Simulation summary

We ran PET-MAD-S 1.6 (machine-learned potential) on Al4 As1 P1 Sb2 [R3m, No. 160] (remark: without LO-TO splitting) and found that its ω_max(Γ) is 421 1/cm.

When Al2 Ir2 Ni1 Zn1 Zr3 [Amm2, No. 38] is calculated with r2SCAN+SOC, the V/N is 17 Å^3/atom.

We ran PET-OMat-S+D3(BJ) (machine-learned potential) on oxygen [P3_221, No. 154] and found that its V/N is 13 Å^3/atom.

When Cd1 In2 O6 Sn1 [R-3, No. 148] is calculated with LDA, the V/N is 13 Å^3/atom.

We ran r2SCAN on Zn5S2SeTe2 [Cm] (-2% biaxial strain in the (001) plane) and found that its frequency of the lowest Γ-point optical mode (negative values denote imaginary frequencies) is 49.89 1/cm.

We ran HSE06 on SrTiF6 [R-3m] and found that its theoretical energy gap is 6.7 eV.

We ran PBEsol on Cd1 Hf1 N2 [R-3m, No. 166] and found that its V/N is 12 Å^3/atom.

We ran PBEsol on Zn2Ge2P3As [C2] (remark: without LO-TO splitting) and found that its ω_max(Γ) is 377 1/cm.

We ran HSE06 on Mn1 Te5 [P2/m, No. 10] and found that its magnetization M is 0.0 Bohr magnetons per atom.

As measured, MoS2 (R3m) has a volume of 17.61 Å³/atom (diffraction). We ran PET-MAD-S 1.6+D3(BJ) (machine-learned potential) on 3R-moly disulfide [R3m, No. 160] and found that its V/N is 18 Å^3/atom.

When ScAlN2 [P2/m] is calculated with AM05, the V/N is 10 Å^3/atom.

When AgIn2SnBi [P3m1] is calculated with LDA, the DOS within ~0.2 eV of EF is 0.488 states/eV per atom.

When Ag5 Ba1 [P6/mmm, No. 191] is calculated with r2SCAN+SOC, the heat of formation is -0.2 eV/atom.

We ran PBEsol on Ca1 Ga1 Si1 Zn2 [I4mm, No. 107] and found that its DOS within ~0.2 eV of EF is 0.205 states/eV per atom, its VRH shear modulus G is 50.76 GPa, its VRH Young's modulus is 123.6 GPa, its elastic stiffness coefficient c11 is 133.3 GPa, its elastic stiffness coefficient c12 is 35.11 GPa and its elastic stiffness coefficient c13 is 40.94 GPa.

We ran PBEsol on Sc2GeSe [R-3m] (+3.38% shear strain between [0001] and [1-100]) and found that its theoretical energy gap is 0.0 eV.

When SiC [P42/mnm] (-0.8% biaxial strain in the (001) plane) is calculated with MACE-MPA-0 (machine-learned potential), the elastic strain energy is 1.993 meV per atom and the mean biaxial stress (tension positive) is -3.647 GPa.